We ran LDA on tetragonal SnPbSe$_2$ (space group P4mm, #99) and found that its volume is 25.7 Å³ per atom. We ran r2SCAN on CrB-type AlHf (P = 20 GPa) and found that its volume is 16.5 Å³ per atom. When L10 PtCo is calculated with PBEsol, the volume is 12.9 Å³ per atom. In experiments on it, the volume is 13.34 Å³/atom (diffraction). When cubic TiSrO$_3$ (space group Pm$\bar{3}$m, #221) (-2% uniaxial strain parallel to [110]) is calculated with rigid-ion Morse (force field), the volume is 12.0 Å³ per atom. Measurements on unstrained TiSrO3 (Pm-3m) find a volume of 11.91 Å³/atom (diffraction). We ran PBEsol on zinc-blende GaAs (+1% uniaxial strain parallel to [111]) and found that its volume is 22.8 Å³ per atom. Experimentally, unstrained GaAs (F-43m) has a volume of 22.59 Å³/atom (diffraction). When hexagonal MoWS$_2$Te$_2$ (space group P$\bar{6}$m2, #187) is calculated with PBE+D3(BJ), the volume is 20.4 Å³ per atom. We ran LDA on tetragonal Si$_2$GeSn (space group P$\bar{4}$m2, #115) ((001) plane strained biaxially by -1.5%) and found that its volume is 23.4 Å³ per atom. We ran PBEsol on monoclinic Y$_2$Ge$_2$O$_7$ (space group C2/m, #12) and found that its volume is 14.0 Å³ per atom. Measurements on Y2Ge2O7 (P43212) find a volume of 13.01 Å³/atom (295 K, diffraction). We ran PBE+U on monoclinic Ni$_9$Sr$_4$O$_{17}$ (space group C2, #5) and found that its volume is 12.7 Å³ per atom. When W4AlC3 (space group P63/mmc) is calculated with PBE, the volume is 12.2 Å³ per atom. We ran PBE on KLaTi2O6 (space group I-42m) and found that its volume is 12.2 Å³ per atom. We ran PBEsol on Mg4VN4 (space group P-43m) (-2.4% biaxial strain in the (110) plane) and found that its volume is 11.7 Å³ per atom.